According to r2SCAN, rock-salt ZrS (Fm$\bar{3}$m, No. 225) has a formation energy of -1.56 eV atom⁻¹.
According to the study of a defect (r2SCAN, against HSE06's band edges), Ti-site vanadium in TiZnN$_2$ (Pna2$_1$, No. 33) has a defect formation energy at mid-gap under the most favorable growth conditions of 0.02 eV.
At the r2SCAN level, Ru$_8$Al$_7$PdO$_{32}$ (P$\bar{1}$, No. 2) shows a calculated density of 5.65 g/cm^3, a ΔE vs. competing phases of 12 meV atom⁻¹ and an energy of cohesion of 5.39 eV atom⁻¹.
At the vdW-DF-cx level, ScInTe3 (R3m) shows a formation energy of -0.69 eV atom⁻¹.
In experiments on In2HgSe4 (I-4), the band gap is 1.45 eV. At the HSE06 level, In$_2$HgSe$_4$ (I$\bar{4}$, No. 82) shows a computed direct gap E$_g$^dir of 1.45 eV.
According to the study of doping limits (r2SCAN, against HSE06's band edges), Cu2HgSnSe3S (Cm) has an E$_C$ − E$_F$ at the n-type doping limit of -0.19 eV, an E$_{pin}$(p-type) − E$_{VBM}$ of 0.13 eV and a max(n-type doping limit below CBM, p-type doping limit above VBM) of 0.13 eV.
According to r2SCAN, a Cd$_2$PdMg$_2$(105) slab (I4/mmm, No. 139) has a surface energy per unit area of 0.81 J/m^2.
At the r2SCAN level, PdCoP (P4/nmm, No. 129) shows a magnetization M of 0.00 μ_B/atom.
At the r2SCAN+rVV10 level, SnBrCl (Pnma, No. 62) shows a magnetization M of 0.00 μ_B/atom.
According to r2SCAN, PdRuSc$_2$ (P4/mmm, No. 123) has a formation energy of -0.85 eV atom⁻¹.
At the r2SCAN+rVV10 level, Au$_2$Sc (I4/mmm, No. 139) shows a G of 54 GPa and a Young's modulus of 145 GPa.
At the r2SCAN+rVV10 level, MnCd$_3$Hg$_8$Te$_{12}$ (P1, No. 1) shows a volume per atom of 34.4 Å³/atom.